crystal, space group, case, method, calculated band-gap energy [eV], measured
chalcopyrite AgAlS2, I-42d, -, TPSSh, 2.84, "band gap = 3.13 eV (single crystal, room-temperature gap)"
tetragonal ordered Sr0.25Ca0.75S, "P4/mmm, tetragonal", +1.5% uniaxial strain along [110], HSE, 3.43, -
half-Heusler TiPtGe, "F-43m, cubic", at 15 GPa, r²SCAN, 1.16, -
orthorhombic TiIr, "Cmmm, orthorhombic", -, MS-B86bl, 0.00, "TiIr (phase not stated): band gap = 0 eV (a metal, no gap)"
tetragonal BeAg2GeS4, "I-4, tetragonal", +2.25% shear strain between [110] and [001], r²SCAN, 1.96, -
tetragonal BeSe (beryllium selenide), "P4_2/mnm, tetragonal", +1% uniaxial strain along [001], PBEsol0, 4.27, unstrained BeSe (F-43m): band gap = 4.0 eV
orthorhombic AuC2N3, "Cmcm, orthorhombic", -1.2% biaxial strain in the (001) plane, HSE06+D3, 3.57, -
Ag2TeI4, I4/m, -, HSE, 2.37, -
tetragonal B2CTe, "I-42d, tetragonal", at 5 GPa, SCAN0, 1.71, -
MgZn2PBr3, Pm, on the lattice of CdZn2PBr3, evGW@r²SCAN, 4.02, -
tetragonal Y2PdAg, "P4/mmm, tetragonal", +2% biaxial strain in the (110) plane, optPBE-vdW, 0.00, -
monoclinic SrHfV2O8, "C2/m, monoclinic", "+1.5% uniaxial strain along [001], other dimensions held", r²SCAN, 3.46, -
tetragonal NaLiGa2Te4, "I-4, tetragonal", -, GGA-PBEsol, 1.62, -
CdHgTeSe, Cm, on the lattice of MgHgTeSe, mTASK, 0.84, -
Y3Ru2Ni, P4/mmm, "+2% biaxial strain in the (110) plane, other dimensions held", optB88-vdW, 0.00, -
orthorhombic TiTaMnRu, "Cmm2, orthorhombic", -, HSE, 0.00, -
orthorhombic Hf2ZnN, "Cmcm, orthorhombic", -, HSE, 0.00, -
hexagonal MgZn6In, "P-6m2, hexagonal", on the lattice of MgCu6In, GGA-PBEsol, 0.00, -
rhombohedral CoAl4As4Se, "R3m, rhombohedral", -, TASK, 0.96, -
Cs4ZnAsP, R3m, -, r²SCANh, 1.52, -
TaNbPd10, C2/m, -, HSE, 0.00, -
GaAlPSb, Pmm2, -, HSE, 0.96, -
monoclinic Na2Hf2O5, "C2/m, monoclinic", +1.5% uniaxial strain along [100], DD-PBE0, 6.67, -
BeZn2SeTe2, P63mc, on the lattice of BeZn2STe2, r²SCAN+D3(BJ)-ATM, 1.46, -